Computed values

r2SCAN run on NdMg3Pt3In3 in P-6m2 finished: V/N = 21.0 Å^3/atom
r2SCAN run on KAlF3 in Fm-3m finished: V/N = 15.5 Å^3/atom
r2SCAN run on NbHfB4 in P6/mmm, no. 191 finished: V/N = 9.5 Å^3/atom
PBE run on YCa2Te3 in P6_3/mcm, no. 193 finished: V/N = 31.9 Å^3/atom
r²SCAN+U run on V4CrO6 in C2/m, no. 12 finished: V/N = 10.3 Å^3/atom
r²SCAN+rVV10 run on HgAgI3 in Cc, no. 9 finished: V/N = 37.5 Å^3/atom
r²SCAN+rVV10 run on TlZn4As3 in P4/mmm, no. 123 finished: V/N = 21.0 Å^3/atom
PBE run on AlIrSc2 in Fm-3m, no. 225 finished: V/N = 17.9 Å^3/atom
r2SCAN run on melilite CoSr2Si2O7 finished: V/N = 13.8 Å^3/atom
r2SCAN run on CdTlCl3 in Pnma, no. 62 finished: V/N = 26.7 Å^3/atom; vs measured: volume = 26.44 Å³/atom (diffraction)
r2SCAN run on HfNbF6 in Fm-3m finished: V/N = 18.6 Å^3/atom
PBE+D3 run on NH4HPI3 in P-1 finished: V/N = 20.3 Å^3/atom
r²SCAN+U run on PdFeRbF6 in Pmmm, no. 47 finished: V/N = 15.6 Å^3/atom
r2SCAN run on Mn6Pt9Ga4 in P-4m2 finished: V/N = 15.2 Å^3/atom
r2SCAN run on PbSO4 in I4_1/amd, no. 141 finished: V/N = 14.7 Å^3/atom
r2SCAN run on Mn3Sb2As in Cmcm, no. 63 finished: V/N = 20.2 Å^3/atom
PBE run on Be2Pt3Y in P6/mmm, no. 191 finished: V/N = 15.1 Å^3/atom
PBE run on CoCrB2 in Pmmn, no. 59 finished: V/N = 8.1 Å^3/atom
HSE06 run on CuRbO in Cmcm, no. 63 finished: V/N = 24.3 Å^3/atom; vs measured: CuRbO (I4/m): volume = 22.12 Å³/atom (diffraction)
PBE run on GdAu in Pm-3m finished: V/N = 24.2 Å^3/atom; vs measured: volume = 23.35 Å³/atom (diffraction)
r²SCAN+rVV10 run on TiOF2 in P4/mbm, no. 127 finished: V/N = 13.3 Å^3/atom
r²SCAN+rVV10 run on SnO2 in Pnma, no. 62 finished: V/N = 12.8 Å^3/atom; vs measured: SnO2 (P42/mnm): volume = 11.92 Å³/atom (diffraction)
r²SCAN+U run on MnSrCl4 in P2/c, no. 13 finished: V/N = 25.7 Å^3/atom
r²SCAN+rVV10 run on CuTlO in P4/nmm, no. 129 finished: V/N = 18.2 Å^3/atom
r²SCAN+rVV10 run on ThSr2As2Te in P-3m1, no. 164 finished: V/N = 31.5 Å^3/atom
rev-vdW-DF2 run on PdS6Br2 in P-1, no. 2 finished: V/N = 23.6 Å^3/atom
r2SCAN run on AlCrF6 in Imma finished: V/N = 15.1 Å^3/atom
r²SCAN+rVV10 run on Be2LiNaN2 in C222_1, no. 20 finished: V/N = 10.4 Å^3/atom
r2SCAN run on BeInAlTe4 in I-4 finished: V/N = 30.9 Å^3/atom
r2SCAN run on NiBe9 in R3m finished: V/N = 8.3 Å^3/atom
HSE06 run on monoclinic AgO finished: V/N = 14.0 Å^3/atom; vs measured: volume = 13.33 Å³/atom (diffraction)
r2SCAN run on MgCu2-type Pt2Y finished: V/N = 18.6 Å^3/atom; vs measured: volume = 18.34 Å³/atom (diffraction)